First-principles data

Compound  Symmetry  Case  Theory  Remark  Result  expt.
CsCl-type thorium monoantimonide  -  (1 1 0) face, 8.1 Å film  v2-sregTM  -  density of states within about 0.2 eV of the Fermi level 0.992 states/eV per atom  -
Bi2Y2Ba2S  I4/mmm  (1 0 0) face, 10.3 Å film  rev-vdW-DF2  -  work function 2.76 eV  -
Au2C3Se3  P-1  -  DFT-PBEsol  -  density 7.309 g/cm³; mean distance to the nearest neighbour 1.869 Å; lattice constant a 4.447 Å; lattice constant b 8.582 Å; lattice constant c 9.035 Å; mean distance from Se to its nearest neighbour 1.929 Å  -
AgScRb2F6  R-3  manganese at the scandium position, 1 in 4  hybrid DFT (HSE06)  doubtful  computed widest gap near the Fermi level 2.914 eV  -
In2CuNi2  -  (11-20) film, about 8 Å thick (on the ordered crystal's own axes)  SOGGA  -  work function 4.40 eV  -
IrCeSr2O6  P21/c  -  HISS  -  largest spin moment on one atom 0.559 μB  -
LuSi2NbO8  I-4  neutral silicon-site vacancy (site 1 of 2), 60-atom cell  WC  -  net spin moment of the cell 4 μB; largest spin moment on one atom 0.695 μB  -
Ru (ruthenium)  R-3m  -  DFT-PBEsol  -  volume 13.4 Å³/atom  Ru (P63/mmc): volume 13.55 Å³/atom (diffraction)
SnMnTl2Cl6  R-3  (11-20) face, 3.7 Å film  DFT-PBEsol  not the ground state  electron affinity 4.14 eV  -
AuLa2  Pnma  (0 0 1) face, 14.1 Å film  DFT (r2SCAN)  -  mean distance to the nearest neighbour 3.014 Å; distance between the film's outermost nuclei 12.61 Å; shortest distance between two atoms 2.964 Å  -
TiPSe  Immm  -  hybrid DFT (HSE06)  doubtful: it includes the strain energy of another functional's geometry  formation energy -1.07 eV/atom  -
cubic MoBaO3  -  tellurium at the molybdenum position, 1 in 8  optPBE-vdW  -  density of states within about 0.4 eV of the Fermi level 0.387 states/eV per atom  -
Mo5Ag2  I4/mmm  Zn substituting for Ag, 10% Zn  WC  doubtful: the cells may differ in a second way, such as a distortion that only some of them made, so their differences needn't come from the stated change  density of states within about 0.4 eV of the Fermi level 0.763 states/eV per atom  -
Ga3ZnSc3Ge2  P-62m  (10-10) face, 11.8 Å film  DFT (r2SCAN)  -  density of states within about 0.2 eV of the Fermi level 0.400 states/eV per atom  -
SnZrHf  P31m  niobium at the hafnium position, 1 in 9  SOGGA  -  density of states within about 0.4 eV of the Fermi level 0.551 states/eV per atom  -
AuRb3I2  I4/mmm  (1 0 0) face, 5.1 Å film  hybrid DFT (HSE06)  -  electron affinity 1.60 eV  -
Mo2Hf2C3  C2/m  -  PBEsol+DMFT  -  largest lasting moment of a d shell in the paramagnet 0.119 μB; largest instantaneous moment of a d shell 1.735 μB; mass enhancement of the quasiparticles 1.077  -
MnAl  Pm-3m  -  r²SCAN-L  -  density of states within about 0.4 eV of the Fermi level 0.750 states/eV per atom; spin polarisation near the Fermi level -23.78 %; largest spin moment on one atom 2.964 μB  MnAl (τ, P4/mmm): ordered moment 1.94 μB (for Mn)
HfGa2CdO6  P-3m1  (10-10) face, 11.9 Å film  hybrid DFT (HSE06)  -  ionization potential 6.50 eV  -
Mg2OS  Pmmn  -  TASK  -  computed widest gap near the Fermi level 5.180 eV; computed gap between filled and empty levels 5.180 eV  -
GaAgMg2Se4  I-42m  -  DFT (LDA)  -  electron effective mass 0.12 m_e  -
TlSe-type In0.5Ga0.5Se  -  (1 0 0) face, 4.0 Å film  DFT (LDA)  -  surface energy 0.40 J/m2  -
AuNiPd2  R-3m  -  DFT (LDA)  -  density of states within about 0.2 eV of the Fermi level 1.358 states/eV per atom; mean Fermi velocity 2.513 10⁵ m/s; spin polarisation near the Fermi level -70.28 %; largest spin moment on one atom 0.843 μB  -
Ag4GeSb3Te8  R-3m  -  DFT-PBEsol  -  bulk modulus 63 GPa  -